Simulation summary

Crystal	Space group	Method	Result	experimental value
BiIn3Ir2Gd3	No. 174	DFT-r2SCAN	calculated Eg 0.00 eV	-
chalcopyrite CuGaTe2	I-42d	DFT-PBEsol	calculated Eg 0.34 eV	band gap = 1.2 eV
Mg2ZrTiO6	R3	DFT-r2SCAN	ΔEf -3.30 eV/atom	-
SnAl3Ni4	No. 123	DFT-r2SCAN	calculated Eg 0.00 eV	-
Tl2Ag3InTe4	P-3m1	r²SCAN+rVV10	elastic shear modulus 6 GPa; Young modulus 17 GPa	-
MoO5P	No. 85	r²SCAN+U	elastic shear modulus 47 GPa; Young modulus 109 GPa	-
NaMnWBr6	P312	r²SCAN+U	ΔEf -1.02 eV/atom	-
Ge	No. 139	DFT-r2SCAN	volume per atom 20.5 Å3/atom	Ge (Fd-3m): volume = 22.63 Å³/atom (298 K, diffraction)
FeCdF4	No. 13	r²SCAN+U	site magnetic moment (max.) 3.45 μB; magnetic polarization J 0.00 T; FM stabilisation energy against the most favourable competing order -2.4 meV per magnetic atom	-
Ta2Ba3RaO9	No. 174	DFT-r2SCAN	magnetic moment 0.00 Bohr magnetons per atom	-
Sr2SiSe4	Pnma	HSEsol	ΔEf -1.54 eV/atom	-
WCl4	No. 12	r²SCAN+rVV10	ΔEf -1.11 eV/atom	formation enthalpy = -443.5 kJ/mol
VCuRb2S4	No. 70	DFT-PBE	ρ 3.07 g/cc; atomisation energy per atom 3.89 eV/atom	-
Li2WO4·H2O	No. 4	G0W0 with the Bethe-Salpeter equation (from r²SCAN)	calculated G0W0+BSE optical gap 5.40 eV; lowest direct exciton energy (G0W0+BSE) 5.48 eV; calculated Eb of the optical-gap exciton 2.99 eV	-
FeO(OH)	P21/c	r²SCAN+U	calculated Eg 2.19 eV	-
NiZrBC	No. 129	DFT-r2SCAN	bulk elastic modulus 227 GPa	-